Simulation summary

## ScSb3SeTe5 [R3m]
B3LYP results
calculated band gap: 0.85 eV

## CoPdNi2N [P4/mmm]
r²SCAN results
calculated band gap: 0.00 eV

## MoPt2 [Immm], uniaxial ε_[100] = -1.5%, ε⊥ = 0
r²SCAN+rVV10 results
calculated band gap: 0.00 eV

## Hf4TiS6Se4 [P3m1]
HSE06+D3(BJ) results
calculated band gap: 0.95 eV

## hexagonal lanthanum sesquioxide, uniaxial strain ε = -1.5% along [1-100]
HSE results
calculated band gap: 5.27 eV
measured: unstrained La2O3 (P-3m1): band gap = 6.0 eV

## SrCaSc4O8 [F-43m]
r²SCAN results
calculated band gap: 4.18 eV

## Cs2SeI4 [I4/mmm], (001) biaxial strain, ε = +1.5%
DD-RSH-CAM results
calculated band gap: 3.66 eV

## Sc2InAlN4 [P2/m], uniaxial strain ε = +1.2% along [100]
HSE results
calculated band gap: 2.58 eV

## CuMn2As2O8 [P-1]
HSE results
calculated band gap: 2.37 eV

## TiGe [Immm]
r²SCAN results
calculated band gap: 0.00 eV

## LuHfGe4 [Pm]
BEEF-vdW results
calculated band gap: 0.00 eV

## Ti2HfSn [Cmcm]
PBEsol+DMFT results
calculated band gap: 0.00 eV

## dicalcium cuprate [Immm], uniaxial ε_[001] = +1.5%, ε⊥ = 0
DFT-LDA results
calculated band gap: 0.00 eV
measured: unstrained Ca2CuO3 (Immm): band gap = 1.7 eV (electron spectroscopy)

## Mg2NiAu [Fm-3m]
GGA-PBEsol results
calculated band gap: 0.00 eV

## TaAg [P4/mmm]
HSE results
calculated band gap: 0.00 eV

## Si [Ia-3], +3% uniaxial strain along [001]
SG4 results
calculated band gap: 0.00 eV
measured: unstrained Si (Ia-3): band gap = 0.03 eV (far-infrared transmission)

## copper monoxide [P4_2/mmc]
r²SCAN+SOC results
calculated band gap: 0.00 eV

## LaBiO2Te [I4mm]
SCAN+rVV10 results
calculated band gap: 0.97 eV

## WSi2C3 [Imm2], +1.5% uniaxial strain along [001]
vdW-DF2 results
calculated band gap: 0.00 eV

## LaCuZnGa2 [I-4m2]
DFT-LDA results
calculated band gap: 0.00 eV

## H4PbNCl3 [R3], under +2.25% shear between [1-100] and [0001]
HSE results
calculated band gap: 3.50 eV

## K2Li4BiAs [Pmm2]
GGA-PBEsol results
calculated band gap: 0.32 eV

## AuCuGa2Se4 [I-4]
GGA-PBEsol results
calculated band gap: 0.00 eV

## gallium orthotantalate [Cmmm], uniaxial strain ε = +3% along [010]
HSE results
calculated band gap: 3.71 eV
measured: unstrained GaTaO4 (P2/c): band gap = 4.61 eV (powder, diffuse reflectance)

## Ba2CdTeO6 [R-3], (0001) biaxial strain, ε = +2.4%
HSE results
calculated band gap: 2.72 eV
measured: unstrained Ba2CdTeO6 (I4/m): band gap = 3.3 eV (powder, diffuse reflectance)

## KBiO2 [C2/c]
B1WC results
calculated band gap: 2.79 eV

## SnGeSeTe [R3m], pressurized to 1.5 GPa
DD-r²SCANH results
calculated band gap: 0.51 eV

## In2AlGaP2Sb2 [Pm]
PBEsol0+SOC results
calculated band gap: 1.23 eV

## Ba3SrBr4I4 [I4mm]
HSE results
calculated band gap: 4.58 eV

## hafnium triselenide [P2_1/m], uniaxial strain ε = +1.5% along [010]
r²SCAN+D3(BJ) results
calculated band gap: 0.63 eV
measured: unstrained HfSe3 (P21/m): band gap = 1.02 eV

## SrRu2GeAs [I4mm], (001) biaxial strain, ε = +1%
HSE results
calculated band gap: 0.00 eV

## Ca3In2O6 [I4/mmm], pressurized to 6 GPa
MN12-SX results
remark: doubtful: the run may have ended in a false, metastable or unconverged electronic or spin state
calculated band gap: 1.73 eV